{"formula": "Ta3N5", "sg": "Imm2", "case": "-3% biaxial strain in the (001) plane", "xc": "DFT (r2SCAN)", "remark": "doubtful", "E_strain [meV/atom]": 40.22}
{"formula": "Ga2AlBN2As2", "sg": "P3m1", "xc": "MACE-MPA-0 (machine-learned potential)", "lowest zone-centre optic mode frequency (negative when imaginary) [cm⁻¹]": 54.75}
{"formula": "Mg₂Zn₄SSe₅", "sg": "No. 156", "case": "+1.6% biaxial strain in the (0001) plane, other dimensions held", "xc": "DFT (PBE)", "E_strain [meV/atom]": 4.595, "mean in-plane normal stress in the tension-positive convention [GPa]": 1.846}
{"formula": "RuAl₂", "sg": "No. 139", "xc": "DFT (PBEsol)", "remark": "without LO-TO splitting", "highest phonon wavenumber at q = 0 (without LO–TO splitting) [cm⁻¹]": 452}
{"formula": "In₂GaAlO₆", "sg": "No. 187", "xc": "DFT (PBE)", "effective mass of electrons [m0]": 0.21}
{"formula": "ZrTiO₄", "sg": "No. 13", "case": "-1.2% biaxial strain in the (001) plane", "xc": "rigid-ion Morse (force field)", "V/N [Å^3/atom]": 12.8}
{"formula": "nevskite (BiSe)", "xc": "r2SCAN+D3(BJ)", "V/N [Å^3/atom]": 30.0, "observed": "BiSe (Fm-3m): volume = 26.87 Å³/atom (diffraction)"}
{"formula": "SiGe", "sg": "No. 11", "case": "-1.2% biaxial strain in the (001) plane", "xc": "CHGNet 0.3.0 (machine-learned potential)", "remark": "without LO-TO splitting", "highest phonon wavenumber at q = 0 (without LO–TO splitting) [cm⁻¹]": 468, "observed": "Si0.5Ge0.5 (diamond-type random alloy, Fd-3m): highest zone-centre phonon = 490 cm⁻¹ (film, 300 K, Raman scattering)"}